Computed values

Task: estimate the rVV10 result for NbVS4 in C2/m, monoclinic.
Answer: calculated electronic band gap 0.00 eV

Q: What does PET-OMAD-S (machine-learned potential) give for the (100) surface of Sc5PSe4 in I4/m (12.8 Å film)?
A: The surface energy σ is 0.96 J/m².

Task: estimate the rev-vdW-DF2 result for SnGeSe2S in P2_1, monoclinic.
Answer: conduction-band effective mass 0.63 m0

Task: estimate the MACE-MPA-0+D3(BJ) (machine-learned potential) result for a bromine dopant on a sulfur site (Br_S) (site 1 of 3) in orpiment (arsenic trisulfide) (1 of 24 replaced).
Answer: energy of substitution -0.23 eV

Task: estimate the DFT (r2SCAN) result for Cu3CaYS4 in P-43m, cubic.
Answer: heat of formation -0.98 eV/atom

Q: What does hybrid DFT (HSE06) give for Sc substituting for Hf in HfZrO4 in I41md (1 in 4) (remark: doubtful: the cells may differ in a second way, such as a distortion that only some of them made, so their differences needn't come from the stated change)?
A: The unit-cell parameter c is 10.41 angstrom, the mean distance between the dopant and its 4 nearest neighbours is 2.065 angstrom and the relative change in mean atomic volume is 1.584 %.

Q: What does hybrid DFT (HSE06) give for a neutral Au-on-Ga antisite in ScAuGa in P-6m2 (36-atom cell, from the pure elements) (remark: doubtful: it includes the strain energy of another functional's geometry)?
A: The formation energy E_f is 0.42 eV.

Q: What does hybrid DFT (HSE06) give for Ga5Al3Sb8 in Amm2, orthorhombic?
A: The calculated largest spacing between adjacent energy levels near the Fermi level is 1.190 eV and the calculated gap between the highest occupied and lowest unoccupied levels is 1.190 eV.

Task: estimate the hybrid DFT (HSE06) result for a (100) surface slab of CaCuAl (approximately 14 Å thick, indexed in the unit cell of the ordered structure).
Answer: density of states within about 0.2 eV of the Fermi energy 0.339 states/eV per atom

Task: estimate the DFT (PBEsol) result for the (10-10) surface of ScCoGe in P-62m (11.0 Å film).
Answer: E_vac − EF 3.68 eV

Task: estimate the hybrid DFT (HSE06) result for the (100) surface of CaPbO3 in Pnma (11.8 Å film).
Answer: calculated minimum direct energy gap 1.724 eV

Q: What does DFT (PBEsol) give for ZnTaF6 in Immm?
A: The cell volume per atom is 15.9 Å^3/atom.

Q: What does DFT (PBEsol) give for B3AlNAs2P in Amm2, orthorhombic?
A: The heat of formation is -0.23 eV/atom.

Q: What does hybrid DFT (HSE06) give for a neutral B vacancy in ScIr2NiB in P4/mmm (30-atom cell, from the pure elements) (remark: doubtful: it includes the strain energy of another functional's geometry)?
A: The formation energy E_f is 1.45 eV.

Task: estimate the optB86b-vdW result for a neutral silicon monovacancy (V_Si) in ThCr2Si2-type SrCo2Si2 (25-site supercell).
Answer: density of states within about 0.4 eV of the Fermi energy 0.592 states/eV per atom

Task: estimate the LAK result for a (11-20)-oriented ZnAlSbTe surface in R3m, rhombohedral (8.7 Å thick film) (remark: doubtful: it includes the strain energy of another functional's geometry).
Answer: surface energy σ 0.48 J/m²

Task: estimate the sX-LDA result for NaLiCa2Tl2Sn2 in P-4m2 (remark: doubtful: the gap is so narrow that the bands may be crossed or inverted).
Answer: calculated electronic band gap 0.13 eV

Measurements on undoped Na2GeSe3 (P21/c) find a band gap of 2.6 eV (absorption edge in optical transmission).
Q: What does hybrid DFT (HSE06) give for a bromine dopant on a selenium site (Br_Se) (site 2 of 3) in Na2GeSe3 in P2_1/c, monoclinic (1 of 24 replaced)?
A: The calculated largest spacing between adjacent energy levels near the Fermi level is 1.116 eV, the calculated gap between the highest occupied and lowest unoccupied levels is 1.116 eV, the net μ_spin per cell is 1 μB and the max. atomic spin moment ms is 0.228 μB.

Task: estimate the HSE12s result for a (11-20)-oriented Ti2SnN surface in R3m, rhombohedral (4.6 Å thick film).
Answer: calculated electronic band gap 0.00 eV

Task: estimate the HSE12s result for a (11-20)-oriented MoZnInF6 surface in P312, trigonal (11.0 Å thick film).
Answer: EA 2.94 eV

Q: What does DFT (PBEsol) give for a platinum dopant on an iron site (Pt_Fe) (site 1 of 4) in Sc3Fe8Ga in Cm, monoclinic (1 of 24 replaced) (remark: doubtful: it relaxed to a cell whose proportions differ from the given one's by over 8%)?
A: The energy of substitution is -0.90 eV.

Task: estimate the hybrid DFT (HSE06) result for CaAg4P2 in P4_2/mnm, tetragonal (remark: doubtful: it includes the strain energy of another functional's geometry).
Answer: heat of formation -0.32 eV/atom

Q: What does DFT (PBEsol) give for a (100) surface slab of LuZnSn2 (approx. thickness 8 Å, Sc instead of the outermost Lu)?
A: The E_vac − EF is 4.14 eV.

Task: estimate the HSE12s result for a (001) surface slab of Y3AlSe2 (film thickness ~13 Å, plane indexed on the ordered lattice, Lu replacing the outermost Y atoms).
Answer: E_vac − EF 2.83 eV

Task: estimate the r2SCAN+SOC result for a lead dopant on a magnesium site (Pb_Mg) in Ba2MgAl7 in P-4m2, tetragonal (1 of 4 replaced).
Answer: energy of substitution -0.02 eV

Q: What does hybrid DFT (HSE06) give for a (10-10)-oriented Sc2Pt3Sn surface in P-3m1, trigonal (11.9 Å thick film)?
A: The density of states within about 0.2 eV of the Fermi energy is 0.355 states/eV per atom.

Task: estimate the r2SCAN+rVV10 result for Al8Si in I4/mmm, tetragonal.
Answer: heat of formation 0.06 eV/atom

Task: estimate the hybrid DFT (HSE06) result for a neutral platinum monovacancy (V_Pt) (12-fold site) in ScPt5P in P4/mmm, tetragonal (28-site supercell).
Answer: density of states within about 0.4 eV of the Fermi energy 0.181 states/eV per atom

Task: estimate the vdW-DF-cx result for an antimony dopant on a selenium site (Sb_Se) in NbSn3S7Se in P3m1, trigonal (1 of 4 replaced).
Answer: density of states within about 0.4 eV of the Fermi energy 0.194 states/eV per atom

Q: What does DFT (r2SCAN) give for the (110) surface of LaYInGa in P4mm (10.4 Å film)?
A: The nearest-neighbor distance averaged over all atoms is 3.159 angstrom, the film thickness (nucleus to nucleus) is 8.192 angstrom and the shortest interatomic distance is 3.058 angstrom.

Q: What does HISS give for a (010)-oriented InAlSe2 surface in Cc, monoclinic (13.0 Å thick film)?
A: The ionization potential is 5.52 eV.

Task: estimate the hybrid DFT (HSE06) result for Al substituting for Si (site 3 of 3) in Si5GeSn4 in I-4m2 (1 in 15) (remark: doubtful: it includes the strain energy of another functional's geometry).
Answer: energy of substitution 0.33 eV